First-principles data

Experiment gives BeO (wurtzite, P63mc) a band gap of 10.6 eV. At the HSE06@PBE level, BeO (beryllium monoxide) [No. 225] shows a calculated band gap of 10.34 eV.
According to PBE, ordered Sc0.75Al0.25N [No. 139] (remark: doubtful) has a mean electron mass of 0.22 m_e.